Computed values

* Gd2CdO4 (space group Fd-3m): DFT (r2SCAN) computed band gap 2.61 eV
* YAuGa6 (space group P4/mmm): DFT (r2SCAN) shear modulus 16 GPa, Young's modulus 46 GPa
* Zn2HfTiN4 (space group Pc): a fit to the RPA's screening (on r2SCAN's bands) inverse screening length 1.42 Å⁻¹
* CsFe3Te3 (space group P-3): r2SCAN+rVV10 magnetic moment per atom 0.00 μB per atom
* MgTi3Pt4Ge4 (space group P-43m): DFT (r2SCAN) V/N 17.8 Å3/atom
* TaVO4 (space group I4_1md): r2SCAN+U+rVV10 V/N 11.0 Å3/atom
* Ta2V3Ge (space group Cmcm): anisotropic Eliashberg theory in r2SCAN superconducting transition temperature from anisotropic Eliashberg theory with the r2SCAN functional 6.9 K
* ReTe2 (space group P-1): vdW-DF-cx V/N 25.2 Å3/atom
* YTaNb2O6 (space group Cmcm): DFT (r2SCAN) magnetic moment per atom 0.00 μB per atom
* ScZr2B6 (space group P6/mmm), spin-orbit: if heavy: DFT (r2SCAN) r2SCAN resistivity of a square wire of width 8 nm at 300 K, including any spin-orbit correction 20.4 μΩ·cm
* CuTeCl5 (space group C2): HSE06+D3 E_f -0.64 eV atom⁻¹
* LiFeP (space group P4/nmm): DFT (PBEsol) bulk modulus B 83 GPa
* InSiSe3 (space group R-3): G₀W₀@r2SCAN (with r2SCAN's spin-orbit coupling added) minimum vertical band gap from one-shot GW with spin-orbit coupling 2.04 eV, computed E_g,dir − E_g (G0W0+SOC) 0.30 eV
* Bi8TiF6 (space group C2/m), (201) slab: DFT (r2SCAN) (remark: perhaps lowered by a distortion) surface energy per unit area 0.13 J/m²
* Ta2Zn3Al14Si (space group P4/mmm): DFT (r2SCAN) volumetric mass density 5.14 g/cc, formation energy ΔE_cp relative to the most competing phases 114 meV/atom, cohesion energy 3.80 eV atom⁻¹, Fermi-level density of states 0.33 per eV per atom
* CuAl2-type Fe2B: DFT (r2SCAN) largest site-resolved magnetic moment 2.45 Bohr magnetons, μ_0M_s 1.97 T, abs(P(E_F)) 58 %, energy gain of the FM state over the most stable alternative spin configuration 164 meV per magnetic atom [measured: ordered moment = 1.9 μB (tetragonal CuAl2-type, for Fe), saturation magnetisation = 1.51 T (293 K)]
* CaAuGa (space group Pnma), (201) slab: DFT (r2SCAN) surface energy per unit area 0.92 J/m²
* NaBi4Mg2O4F9 (space group Cmc21): G0W0 with spin-orbit coupling computed band gap 4.76 eV
* Mg2CdAs2 (space group Fdd2), carriers: both: HSE06 with spin-orbit coupling where it matters, at 300 K electron density-of-states effective mass (HSE06) 0.09 m0, hole density-of-states effective mass (HSE06) 0.58 m0
* Li6SbTe4I3 (space group R3), temperature: 300: Boltzmann equation in PET-MAD, on a structure that the potential relaxed and DFT didn't mean LTC at 300 K (phonon Boltzmann equation, machine-learned force field) 1.23 W/m-K, largest principal value of the lattice thermal conductivity tensor at 300 K (machine learning interatomic potential, phonon BTE) 1.25 W/m-K, κ_L along the lowest-κ direction at 300 K (MLIP, BTE) 1.22 W/m-K, ratio of κ_L along the most conductive direction to that along the least conductive at 300 K (Boltzmann transport, ML interatomic potential) 1.03, direction-averaged LTC in the isotopically pure limit at 300 K (MLP-based phonon BTE) 1.24 W/m-K, average phonon linewidth as a percentage of frequency at 300 K from a BTE calculation with a machine learning potential (MLP) 3.06 %
* CdZnSbAs (space group P2_1/c): DFT (r2SCAN) E_f -0.11 eV atom⁻¹
* Cs2SrCdBiAs (space group Pmc21): PBE0 computed minimum direct energy gap 1.23 eV, volumetric mass density 5.63 g/cc, formation energy ΔE_cp relative to the most competing phases 98 meV/atom
* Al2TeSe4 (space group I4/m): hybrid DFT (HSE06) computed minimum direct energy gap 2.58 eV
* GaAl2Si2As3 (space group P6_3mc): HSE06 with spin-orbit coupling where it matters, at 300 K electron density-of-states effective mass (HSE06) 2.05 m0
* Na6Zn5Mo11N22 (space group P3m1), wavelength: 633, thickness: 10: DFT (PBEsol) CIELAB b* -5, metric chroma (C*) 5, solar absorptance of a flat surface 66 %, T_vis (daylight, 10 nm thick film) 44 %, width of the hyperbolic energy window 0.51 eV, ΔR between polarizations at 633 nm 11 points
* CsCuPTeSe2 (space group P2_1/c), temperature: 300, doping: 20: a constant relaxation time in r2SCAN with spin-orbit coupling S (n-type, 10²⁰ cm⁻³, 300 K, constant τ) -166 uV/K, p-type Seebeck coefficient S (CRTA, p = 10²⁰ cm⁻³, T = 300 K) 176 uV/K
* La2Nd2O5 (space group C2/m): r2SCAN, from the optical spectrum Drude plasma energy ħω_p 2.11 eV
* Lu2Mo2O7 (space group I41/a): r2SCAN+U, at 300 K with vibrations r2SCAN+U volume at 300 K including vibrational effects 12.24 Å3/atom
* Ba3Sc2IrO9 (space group Immm): DFT (r2SCAN) volumetric mass density 6.69 g/cc, formation energy ΔE_cp relative to the most competing phases 11 meV/atom, cohesion energy 5.98 eV atom⁻¹
* Ag3Au3In (space group Cm), (111) slab: DFT (r2SCAN) surface energy per unit area 0.91 J/m²
* Sc3SiTe2 (space group C2/m): DFT (r2SCAN) computed band gap 0.00 eV
* CsAlSb4 (space group Pnma), temperature: 600, bands: hse06, carriers: electrons, doping: 19: strained cells' levels (r2SCAN, without spin-orbit coupling) deformation potential Ξ of the conduction band 3.9 eV